DFT results

Calculations on Co2AgCu3Al2 intermetallic (R3m) with optB88-vdW yield a density of states within about 0.2 eV of the Fermi level of 0.738 states/eV per atom, a spin polarisation near the Fermi level of -26.48 % and a largest spin moment on one atom of 0.619 μB.
Calculations on Ba2SbTaO6 (C2/m) with vdW-DF3-opt1 (remark: doubtful) yield an electron effective mass of 0.49 m_e.
With BEEF-vdW, we obtain for Cu3AsS4 (P-43m) (-2% biaxial strain in the (111) plane) a density of states within about 0.2 eV of the Fermi level of 0.388 states/eV per atom, an energy relative to the unstrained cell of 6.137 meV/atom and a mean in-plane stress, positive in tension of -2.571 GPa.
Calculations on namansilite (NaMnSi2O6) (without spin polarization) with PBEsol yield a volume of 10 Å³/atom. When NaMnSi2O6 (C2/c) is measured, the volume is 10.60 Å³/atom (diffraction).
With MACE-MPA-0 (machine-learned potential), we obtain for MgScIr4 intermetallic (F-43m) (with the lattice vectors of MgYIr4) a longitudinal speed of sound in a polycrystal of 4.040 km/s, a transverse speed of sound in a polycrystal of 1.992 km/s and an elastic Debye temperature of 257.3 K.
With PET-MAD-S 1.6+D3(BJ) (machine-learned potential), we obtain for Sc2Bi2Sb2Te9 (Cm) (4 GPa) a volume of 29 Å³/atom.
Calculations on the aluminum tin sulfide Al2SnS (I-42d) with PBEsol yield a formation energy of -0.3 eV/atom.
With HSE06, we obtain for LaSrO2Br (I4mm) a calculated band gap of 4.3 eV.
With LDA, we obtain for In2PbCl2Br2 (C2/m) (+2.4% (001) biaxial strain, out-of-plane dimension fixed) a hole mass (harmonic mean over directions) of 0.829 m_e.
Calculations on fcc rhodium ((110) in-plane biaxial strain of -1%) with HISS yield a density of states within about 0.2 eV of the Fermi level of 0.725 states/eV per atom, a mean Fermi velocity of 9.044 10⁵ m/s, an energy relative to the unstrained cell of 5.061 meV/atom and a mean in-plane stress, positive in tension of -6.253 GPa.
Calculations on FePtAl2 intermetallic (P4/mmm) with HSE12s yield an elastic constant C13 of 125.1 GPa, an elastic constant C33 of 393.8 GPa, an elastic constant C44 of 128.8 GPa, a Poisson's ratio (Hill average) of 0.285, a longitudinal speed of sound in a polycrystal of 5.834 km/s and a transverse speed of sound in a polycrystal of 3.198 km/s.
With PBEsol, we obtain for Pd7Tl intermetallic (Fm-3m) a density of states within about 0.2 eV of the Fermi level of 1.410 states/eV per atom, a shear modulus (Hill average) of 48.99 GPa, a Young's modulus (Hill average) of 135.0 GPa, an elastic constant C11 of 219.8 GPa, an elastic constant C12 of 165.7 GPa and an elastic constant C44 of 72.92 GPa.